Computed values

When NaAgCr2F8 (sodium silver chromium fluoride) [#71] is calculated with hybrid DFT (HSE06), the largest on-site spin moment is 2.394 Bohr magnetons. When KNiF3 (potassium nickel fluoride) [#123] (pressure: 1.5 GPa) is calculated with DFT (r2SCAN), the largest on-site spin moment is 1.763 Bohr magnetons. In the lab, KNiF3 (cubic, Pm-3m) at ambient pressure shows an ordered moment of 2.2 μB (for Ni, 4.2 K). When GdScO3 [P3m1] is calculated with hybrid DFT (HSE06), the largest on-site spin moment is 6.836 Bohr magnetons. When CrNbO4 [Cmmm] (spins alternating (001) planes) is calculated with hybrid DFT (HSE06), the largest on-site spin moment is 2.461 Bohr magnetons. We ran PBE+U on EuMoC4 [Pbam] and found that its largest on-site spin moment is 6.740 Bohr magnetons. When ZrFe4As2 [P42/mnm] is calculated with DFT (PBE), the largest on-site spin moment is 1.760 Bohr magnetons. When CrFe3O6 (chromium iron oxide) [#146] is calculated with DFT (PBE), the largest on-site spin moment is 3.661 Bohr magnetons. When ClMn2P [#99] is calculated with DFT (LDA), the largest on-site spin moment is 2.559 Bohr magnetons. We ran WC on HgMnTe2 [Cm] and found that its largest on-site spin moment is 4.098 Bohr magnetons. We ran DFT (PBEsol) on MgCoO2 [Pmc21] (remark: not the ground state) and found that its largest on-site spin moment is 2.480 Bohr magnetons. We ran DFT (PBEsol) on GaMo4S4Se4 [#8] (uniaxial [001] strain of -1.5%) and found that its largest on-site spin moment is 0.135 Bohr magnetons, its strain energy per atom is 1.597 meV/atom and its uniaxial tensile stress (negative in compression) is -1.962 GPa. When As2FeK2O7 [#113] is calculated with PBE+U, the largest on-site spin moment is 3.730 Bohr magnetons. When YV3ZnO8 (yttrium vanadium zinc oxide) [#9] is calculated with DFT (r2SCAN), the largest on-site spin moment is 1.690 Bohr magnetons. We ran DFT (PBEsol) on NiPtF6 (nickel platinum fluoride) [#148] and found that its largest on-site spin moment is 1.630 Bohr magnetons. We ran DFT (PBE) on LaGdO3 (lanthanum gadolinium oxide) [#156] (biaxially strained by +2% in the (0001) plane) and found that its largest on-site spin moment is 6.775 Bohr magnetons, its strain energy per atom is 8.579 meV/atom and its mean in-plane stress (negative in compression) is 4.444 GPa. When a sheet of VSSe is calculated with DFT (PBEsol), the largest on-site spin moment is 0.783 Bohr magnetons. When Zr3MnNi2Ge6 [Immm] is calculated with DFT (PBE), the largest on-site spin moment is 1.630 Bohr magnetons. When RbFeTe2 (rubidium iron telluride) [#15] (biaxially strained by +1.5% in the (100) plane) is calculated with DFT (r2SCAN), the largest on-site spin moment is 3.335 Bohr magnetons. We ran PBE+U on Gd3Ge2Si3 [#190] and found that its largest on-site spin moment is 6.930 Bohr magnetons. We ran DFT (r2SCAN) on LiMnRhO4 [Imma] (+2% uniaxial strain along [100], other dimensions held) and found that its largest on-site spin moment is 2.931 Bohr magnetons. We ran DFT (r2SCAN) on Sr2Mn2CuO5 (strontium manganese copper oxide) [#12] and found that its largest on-site spin moment is 4.320 Bohr magnetons. When rutile F2Ni [#136] is calculated with DFT (PBEsol), the largest on-site spin moment is 1.630 Bohr magnetons. In the lab, it shows an ordered moment of 2 μB (tetragonal, for Ni, 23 K). When A-type Gd2O3 (biaxially strained by +1% in the (0001) plane) is calculated with WC+U, the largest on-site spin moment is 6.995 Bohr magnetons. When Mn2BiBr (manganese bismuth bromide) [#156] is calculated with DFT (r2SCAN), the largest on-site spin moment is 4.267 Bohr magnetons. We ran DFT (PBEsol) on LiMnSb2 [P4/nmm] and found that its largest on-site spin moment is 3.209 Bohr magnetons. When Ti3VO8 [Cm] is calculated with DFT (r2SCAN), the largest on-site spin moment is 0.979 Bohr magnetons. When FeF3 (iron fluoride) [#221] (+1.6% (001) biaxial strain, out-of-plane dimension fixed) is calculated with PBE+U, the largest on-site spin moment is 4.480 Bohr magnetons, the strain energy per atom is 4.757 meV/atom and the mean in-plane stress (negative in compression) is 3.958 GPa. Experiment gives unstrained FeF3 (pyrochlore, Fd-3m) an ordered moment of 3.32 μB (for Fe, neutron diffraction). We ran PBE+U on CsBe3NiF9 (cesium beryllium nickel fluoride) [#188] and found that its largest on-site spin moment is 1.860 Bohr magnetons. When monoclinic NiO4W (biaxially strained by -3% in the (100) plane) is calculated with DFT (PBE), the largest on-site spin moment is 1.539 Bohr magnetons. Measurements on NiO4W (P2/c) find an ordered moment of 2.25 μB (for Ni, by neutron diffraction, on a single crystal). We ran DFT (LDA) on MoVSe4 (molybdenum vanadium selenide) [#187] (-2.25% (0001) biaxial strain, out-of-plane dimension fixed) and found that its largest on-site spin moment is 0.628 Bohr magnetons. When CrFeO3 (chromium iron oxide) [#155] is calculated with DFT (PBE), the largest on-site spin moment is 3.463 Bohr magnetons. When NiPS3 [C2/m] (+1% uniaxial strain along [100], other dimensions held) is calculated with PBE+D3(BJ), the largest on-site spin moment is 1.085 Bohr magnetons, the strain energy per atom is 0.729 meV/atom and the uniaxial tensile stress (negative in compression) is 1.473 GPa. Measurements on unstrained NiPS3 (monoclinic layered honeycomb, C2/m) find an ordered moment of 1.05 μB (for Ni, quoted from earlier experiment).